Calculated properties

Crystal & Space group & Case & measured & Theory & Remark & Result \\
\hline
tetragonal La$_2$ScAu & #99 & - & - & hybrid DFT (HSE06) & doubtful: it relaxed to a cell whose proportions differ from the given one's by over 8% & lowest optical phonon at the zone centre (negative if imaginary) 54.09 cm⁻¹ \\
rhombohedral Mg$_2$Mn$_2$S$_3$Se & #160 & - & - & DFT-PBEsol & not the ground state & volume 22.7 Å³/atom \\
trigonal Sc$_6$Sn$_2$C & #164 & on the lattice of Sc6Sn2O & - & hybrid DFT (HSE06) & - & density of states within about 0.2 eV of the Fermi level 0.921 states/eV per atom \\
trigonal GaZn$_5$ & #164 & on the lattice of GaAl5 & - & vdW-DF3-opt2 & - & computed band gap 0.00 eV \\
tetragonal Hg$_2$PbGeP$_4$ & #82 & - & - & DFT (LDA) & - & energy of formation 0.08 eV/atom \\
tetragonal Ti$_5$Fe & #123 & - & - & hybrid DFT (HSE06) & - & lowest optical phonon at the zone centre (negative if imaginary) 119.1 cm⁻¹ \\
MgLa2GeO6 & R-3 & at 15 GPa & - & hybrid DFT (HSE06) & - & volume 10.8 Å³/atom \\
rhombohedral PtN$_2$O$_2$ & #166 & - & - & PBEsol0 & - & computed band gap 4.05 eV \\
InAu2Sb & R-3m & +0.8% uniaxial strain along [1-100] & - & HSEsol & - & computed band gap 0.00 eV \\
trigonal ZrSn$_2$S$_4$Se$_2$ & #156 & at 1 GPa & - & B1WC & - & computed band gap 1.34 eV \\
Ag2ZnGeSe2Te2 & C2 & - & - & DFT-PBEsol & without LO-TO splitting & top optical phonon 244 cm-1 \\
TaV2Si6 & C222 & - & - & HISS & - & density of states within about 0.2 eV of the Fermi level 0.287 states/eV per atom \\
rhombohedral Cd$_4$ZnSe$_2$Te$_3$ & #160 & - & - & Stillinger-Weber (force field) & - & elastic constant C44 22.39 GPa; Poisson's ratio (Hill average) 0.289; longitudinal speed of sound in a polycrystal 3.753 km/s; transverse speed of sound in a polycrystal 2.044 km/s; elastic Debye temperature 217.8 K \\
monoclinic LuScS$_2$O$_6$ClF & #6 & - & - & DFT (r2SCAN) & doubtful & hole mass (harmonic mean over directions) 3.119 m_e \\
tetragonal NiCu$_2$Pt & #123 & - & - & PET-OMAD-S (machine-learned potential) & - & volume 12.1 Å³/atom \\
triclinic In$_2$SnTe$_2$S$_3$ & #1 & - & - & B1WC & - & computed band gap 1.61 eV \\
Ga2Al2N3P & P3m1 & -0.8% biaxial strain in the (0001) plane & - & rev-vdW-DF2 & - & density of states within about 0.2 eV of the Fermi level 0.060 states/eV per atom; energy relative to the unstrained cell 1.591 meV/atom; mean in-plane stress, positive in tension -2.476 GPa \\
orthorhombic SnHf$_2$SiO$_8$ & #65 & - & - & DFT-PBEsol & - & bulk modulus 230 GPa \\
monoclinic VPtGe & #11 & +3% biaxial strain in the (100) plane & - & r²SCAN+SOC & - & density of states within about 0.2 eV of the Fermi level 0.555 states/eV per atom \\
tetragonal MgCdZn$_2$Te$_4$ & #82 & - & - & DFT-PBEsol & - & mean electron mass 0.10 m_e \\
tetragonal CuAgB$_2$S$_4$ & #82 & +1.2% biaxial strain in the (100) plane & - & r²SCAN+D4 & - & energy relative to the unstrained cell 1.990 meV/atom; mean in-plane stress, positive in tension 1.763 GPa \\
HfTaCoNi & Amm2 & - & - & rev-vdW-DF2 & - & volume 14.9 Å³/atom \\
trigonal MgZn$_2$O$_3$ & #164 & - & MgZn2O3 (alloy, P63mc): band gap 3.99 eV (film, optical transmission) & PBE0 & - & computed band gap 4.41 eV \\
orthorhombic SrCaRh$_2$Sn$_2$ & #74 & - & - & MS0 & doubtful: it includes the strain energy of another functional's geometry & energy of mixing from SrRhSn and CaRhSn in the P4/nmm structure 4.654 meV/atom \\